| Crystal | Space group | System | Functional | Remark | Result | observed |
|---|---|---|---|---|---|---|
| CdNaCsO2 | No. 12 | - | CAM-B3LYP | - | calculated lowest direct bandgap 5.645 eV | - |
| cubic SnTe | - | uniaxial strain ∥ [110]: +3%, transverse dimensions constant | PET-MAD-S 1.6 (machine-learned potential) | - | strain-induced change in total energy 5.589 meV per atom; uniaxial stress (tension positive) 1.800 GPa | - |
| Al4Cu3Ti | No. 123 | in the TiCu3Zn4 lattice | MS-PBEl | - | N(E) within ~0.2 eV of E_F 0.588 states/eV per atom | - |
| SnGe2C | No. 160 | - | SG4 | - | N(E) within ~0.4 eV of E_F 0.102 states/eV per atom | - |
| Pt2SrB2N | No. 139 | 5 GPa | PET-OMat-S (machine-learned potential) | - | frequency of the lowest Γ-point optical mode (negative values denote imaginary frequencies) 91.00 cm^-1 | - |
| beta-cristobalite-type GeO2 | No. 122 | (001) in-plane biaxial strain of +3% | DD-RSH-CAM | - | calculated lowest direct bandgap 8.627 eV | unstrained GeO2 (rutile, P42/mnm): band gap = 4.68 eV (10 K, optical absorption) |
| Pt3CuAl2 | P3m1 | +1.2% biaxial strain in the (0001) plane | GGA-PBEsol | - | frequency of the lowest Γ-point optical mode (negative values denote imaginary frequencies) 35.24 cm^-1 | - |
| B7As2Sb5 | No. 160 | - | HSE06 | - | calculated band gap E_g 1.23 eV | - |
| ordered Sn0.5Ge0.25Si0.25 | No. 8 | - | WC | - | E_form 0.15 eV/atom | - |
| HfTiS3Se | No. 156 | - | r2SCAN+rVV10 | - | frequency of the lowest Γ-point optical mode (negative values denote imaginary frequencies) 26.96 cm^-1 | - |
| NbAu3Se2Te2 | No. 35 | - | GGA-PBEsol | - | m_e* 0.29 m_e | - |
| NaLiO2 | P63/mmc | - | LDA | - | elastic stiffness c13 35.16 GPa; elastic stiffness c33 158.4 GPa; elastic stiffness c44 37.46 GPa; isotropic Poisson ratio (VRH) 0.248; polycrystalline longitudinal elastic wave velocity v_l 7.150 km/s; transverse wave speed c_T in a polycrystalline solid 4.141 km/s | - |
| TaPtGa | F-43m | -2% uniaxial strain along [110] | HSE06 | - | calculated band gap E_g 1.37 eV | - |
| In5GaSe3S3 | P3m1 | +1.5% biaxial strain in the (0001) plane | rVV10 | - | volume 28.6 Å³/atom | - |
| CdMgSi2As4 | No. 82 | - | GGA-PBEsol | without LO-TO splitting | highest phonon wavenumber at q = 0 (without LO–TO splitting) 385 cm^-1 | - |
| PdMo4 | No. 69 | - | HSE03 | - | calculated band gap E_g 0.00 eV | - |
| SrCuO6I | P312 | +0.75% uniaxial strain along [1-100] | r²SCAN | - | volume 13.7 Å³/atom | - |
| AgLa2NaTe4 | No. 10 | - | GGA-PBEsol | without LO-TO splitting | highest phonon wavenumber at q = 0 (without LO–TO splitting) 165 cm^-1 | - |
| AlInPAs | No. 160 | 1 GPa | r²SCAN | - | volume 23.9 Å³/atom | - |
| Pt2Mo2Ti3Hf | No. 107 | (110) in-plane biaxial strain of -1.2% | PET-OMat-S (machine-learned potential) | - | strain-induced change in total energy 3.347 meV per atom; mean in-plane stress (negative in compression) -2.702 GPa | - |
| V2GaC | R-3m | - | PET-MAD-S 1.6 (machine-learned potential) | - | Voigt–Reuss–Hill shear modulus 103.4 GPa; Young's modulus E in the Hill approximation 252.1 GPa; elastic stiffness c11 281.0 GPa; elastic stiffness c12 47.75 GPa; elastic stiffness c13 102.6 GPa; elastic stiffness c33 283.2 GPa | - |
| Nb3B4 | No. 71 | under +4.5% shear between [010] and [001] | HSE06 | - | N(E) within ~0.2 eV of E_F 0.250 states/eV per atom; strain-induced change in total energy 16.27 meV per atom; shear stress σ_s 11.30 GPa | - |
| NaIH6 | No. 166 | - | PBEsol+SOC | without LO-TO splitting | highest phonon wavenumber at q = 0 (without LO–TO splitting) 1570 cm^-1 | - |
| wurtz-stannite CdAg2SiS4 | - | - | LDA | - | m_e* 0.17 m_e | - |